Co1 Fe6 Pt5 [P4/mmm, No. 123]
functional: MACE-MPA-0 (machine-learned potential)
Voigt–Reuss–Hill shear modulus: 90.34 GPa
E_VRH: 238.0 GPa
elastic stiffness constant C11: 296.6 GPa
elastic stiffness constant C12: 166.9 GPa
elastic stiffness constant C13: 181.0 GPa
elastic stiffness constant C33: 300.7 GPa

Co1 Ni3 [R-3m, No. 166]
functional: MEAM (force field)
Voigt–Reuss–Hill shear modulus: 92.94 GPa
E_VRH: 242.0 GPa
elastic stiffness constant C11: 343.6 GPa
elastic stiffness constant C12: 136.4 GPa
elastic stiffness constant C13: 127.5 GPa
elastic stiffness constant C33: 364.5 GPa

Ir1 Pt1 Si2 [P2_1/m, No. 11]
functional: SevenNet-l3i5 (machine-learned potential)
Voigt–Reuss–Hill shear modulus: 34.24 GPa
E_VRH: 96.52 GPa

ordered Ta0.5Nb0.5C [P-6m2, No. 187]
functional: PET-OMat-S (machine-learned potential)
Voigt–Reuss–Hill shear modulus: 100.4 GPa
E_VRH: 268.1 GPa
elastic stiffness constant C11: 439.0 GPa
elastic stiffness constant C12: 174.8 GPa
elastic stiffness constant C13: 153.9 GPa
elastic stiffness constant C33: 604.4 GPa

ordered HgS0.4Se0.6 [I-4m2, No. 119]
functional: Stillinger-Weber (force field)
Voigt–Reuss–Hill shear modulus: 20.73 GPa
E_VRH: 55.53 GPa
elastic stiffness constant C11: 88.06 GPa
elastic stiffness constant C12: 37.84 GPa
elastic stiffness constant C13: 47.28 GPa
elastic stiffness constant C33: 78.17 GPa

Fe2 O6 Sr3 Zn1 [P4/mmm, No. 123]
functional: SevenNet-l3i5 (machine-learned potential)
Voigt–Reuss–Hill shear modulus: 49.04 GPa
E_VRH: 125.4 GPa
elastic stiffness constant C11: 189.8 GPa
elastic stiffness constant C12: 119.8 GPa
elastic stiffness constant C13: 33.59 GPa
elastic stiffness constant C33: 138.7 GPa

Ag
functional: GFN1-xTB (tight binding)
Voigt–Reuss–Hill shear modulus: 23.51 GPa
E_VRH: 65.96 GPa
elastic stiffness constant C11: 132.9 GPa
elastic stiffness constant C12: 103.2 GPa
elastic stiffness constant C44: 31.99 GPa
Poisson's ratio (Voigt–Reuss–Hill average): 0.403
experimental value: shear modulus = 30.3 GPa (fcc), Young's modulus = 82.7 GPa (isotropic), C11 = 123 GPa, C12 = 93.4 GPa (single crystal, 293 K), C44 = 43.7 GPa (single crystal), Poisson's ratio = 0.38 (bulk)

Ba2 Cd1 O3 [C2/c, No. 15]
functional: MACE-MPA-0 (machine-learned potential)
Voigt–Reuss–Hill shear modulus: 23.51 GPa
E_VRH: 61.59 GPa
Poisson's ratio (Voigt–Reuss–Hill average): 0.310
longitudinal sound velocity v_l (polycrystalline): 3.797 km s⁻¹
transverse wave speed c_T in a polycrystalline solid: 1.993 km s⁻¹
Debye characteristic temperature from elastic data: 243.1 K

C1 Ga2 S1 [P3m1, No. 156]
functional: PET-MAD-S 1.6 (machine-learned potential)
Voigt–Reuss–Hill shear modulus: 58.63 GPa
E_VRH: 145.3 GPa
elastic stiffness constant C11: 225.3 GPa
elastic stiffness constant C12: 62.94 GPa
elastic stiffness constant C13: 31.10 GPa
elastic stiffness constant C33: 155.8 GPa

ordered RuGe0.25Si0.75 [R3, No. 146]
functional: r2SCAN meta-GGA
Voigt–Reuss–Hill shear modulus: 106.8 GPa
E_VRH: 274.4 GPa
elastic stiffness constant C11: 375.1 GPa
elastic stiffness constant C12: 142.3 GPa
elastic stiffness constant C13: 118.9 GPa

Ba3 O1 Pb1 [Pm-3m, No. 221], in the unit cell of Sr3PbO
functional: SevenNet-l3i5 (machine-learned potential)
Voigt–Reuss–Hill shear modulus: 21.31 GPa
E_VRH: 59.10 GPa
elastic stiffness constant C11: 123.2 GPa
elastic stiffness constant C12: 68.98 GPa
elastic stiffness constant C44: 18.12 GPa
Poisson's ratio (Voigt–Reuss–Hill average): 0.387

Ge1 Ru1 [Pm-3m, No. 221], in the unit cell of RuSi
functional: CHGNet 0.3.0 (machine-learned potential)
Voigt–Reuss–Hill shear modulus: 32.12 GPa
E_VRH: 93.95 GPa
elastic stiffness constant C11: 445.6 GPa
elastic stiffness constant C12: 406.2 GPa
elastic stiffness constant C44: 44.52 GPa
Poisson's ratio (Voigt–Reuss–Hill average): 0.463

Ga1 In2 O6 Sc1 [R3, No. 146]
functional: DFT-LDA
Voigt–Reuss–Hill shear modulus: 75.44 GPa
E_VRH: 200.5 GPa
elastic stiffness constant C11: 328.4 GPa
elastic stiffness constant C12: 171.7 GPa
elastic stiffness constant C13: 131.7 GPa

ordered Sn0.625Si0.375 [P-43m, No. 215]
functional: DFT (PBE)
remark: doubtful
Voigt–Reuss–Hill shear modulus: 19.60 GPa
E_VRH: 51.85 GPa
elastic stiffness constant C11: 71.93 GPa
elastic stiffness constant C12: 37.05 GPa
elastic stiffness constant C44: 21.19 GPa
Poisson's ratio (Voigt–Reuss–Hill average): 0.323

Li1 Na1 O6 Ta2 [R3, No. 146]
functional: MACE-MPA-0 (machine-learned potential)
Voigt–Reuss–Hill shear modulus: 36.39 GPa
E_VRH: 93.23 GPa
elastic stiffness constant C11: 200.7 GPa
elastic stiffness constant C12: 90.24 GPa
elastic stiffness constant C13: 18.79 GPa
elastic stiffness constant C33: 80.00 GPa

Ga2 In1 O6 Sc1 [Cm, No. 8]
functional: MACE-MPA-0 (machine-learned potential)
Voigt–Reuss–Hill shear modulus: 33.52 GPa
E_VRH: 92.09 GPa
Poisson's ratio (Voigt–Reuss–Hill average): 0.374
longitudinal sound velocity v_l (polycrystalline): 5.615 km s⁻¹
transverse wave speed c_T in a polycrystalline solid: 2.521 km s⁻¹
Debye characteristic temperature from elastic data: 365.3 K

YPtGa [P-62m]
functional: PET-OMat-S (machine-learned potential)
Voigt–Reuss–Hill shear modulus: 34.13 GPa
E_VRH: 92.33 GPa
elastic stiffness constant C11: 153.9 GPa
elastic stiffness constant C12: 75.98 GPa
elastic stiffness constant C13: 94.01 GPa
elastic stiffness constant C33: 111.6 GPa

B20 CoSi
functional: r2SCAN meta-GGA
Voigt–Reuss–Hill shear modulus: 130.9 GPa
E_VRH: 334.0 GPa
elastic stiffness constant C11: 418.5 GPa
elastic stiffness constant C12: 163.0 GPa
elastic stiffness constant C44: 133.1 GPa
Poisson's ratio (Voigt–Reuss–Hill average): 0.276
experimental value: C11 = 345.3 GPa (single crystal, 300 K), C12 = 131.3 GPa (single crystal, 300 K), C44 = 115.9 GPa (single crystal, 300 K)

Al4 Cu2 Ni1 Pt1 [Pmm2, No. 25]
functional: PET-OMat-S (machine-learned potential)
Voigt–Reuss–Hill shear modulus: 43.22 GPa
E_VRH: 117.7 GPa
Poisson's ratio (Voigt–Reuss–Hill average): 0.361
longitudinal sound velocity v_l (polycrystalline): 5.120 km s⁻¹
transverse wave speed c_T in a polycrystalline solid: 2.387 km s⁻¹
Debye characteristic temperature from elastic data: 337.1 K

Pb1 S1 Se2 Sn2 [P3m1, No. 156]
functional: vdW-DF-cx
Voigt–Reuss–Hill shear modulus: 31.07 GPa
E_VRH: 78.70 GPa
elastic stiffness constant C11: 95.80 GPa
elastic stiffness constant C12: 28.93 GPa
elastic stiffness constant C13: 43.91 GPa
elastic stiffness constant C33: 80.02 GPa

rock-salt GaN [Fm-3m, No. 225]
functional: PBE+D3
Voigt–Reuss–Hill shear modulus: 149.9 GPa
E_VRH: 365.6 GPa
ΔE relative to the WZ phase: 449.9 meV/atom
Poisson's ratio (Voigt–Reuss–Hill average): 0.219
longitudinal sound velocity v_l (polycrystalline): 7.612 km s⁻¹
experimental value: GaN (P63mc): shear modulus = 123 GPa (isotropic average of measured elastic constants), Young's modulus = 295 GPa (nanoindentation), Poisson's ratio = 0.183 (298 K), longitudinal speed of sound = 7.8 km/s (from the single-crystal elastic constants)

Mn1 Ni2 Pt1 [P2/m, No. 10]
functional: SevenNet-0 (machine-learned potential)
Voigt–Reuss–Hill shear modulus: 53.08 GPa
E_VRH: 143.7 GPa
Poisson's ratio (Voigt–Reuss–Hill average): 0.354
longitudinal sound velocity v_l (polycrystalline): 4.439 km s⁻¹
transverse wave speed c_T in a polycrystalline solid: 2.112 km s⁻¹
Debye characteristic temperature from elastic data: 302.2 K

Re1 Ti1 V1 [Imma, No. 74]
functional: PET-OMAD-S (machine-learned potential)
Voigt–Reuss–Hill shear modulus: 58.88 GPa
E_VRH: 160.6 GPa
Poisson's ratio (Voigt–Reuss–Hill average): 0.364
longitudinal sound velocity v_l (polycrystalline): 5.134 km s⁻¹
transverse wave speed c_T in a polycrystalline solid: 2.373 km s⁻¹
Debye characteristic temperature from elastic data: 322.0 K

Ba3 Ge1 Se4 [Pm-3m, No. 221]
functional: PET-MAD-S 1.6 (machine-learned potential)
Voigt–Reuss–Hill shear modulus: 24.07 GPa
E_VRH: 60.98 GPa
elastic stiffness constant C11: 99.75 GPa
elastic stiffness constant C12: 15.43 GPa
elastic stiffness constant C44: 16.24 GPa
Poisson's ratio (Voigt–Reuss–Hill average): 0.267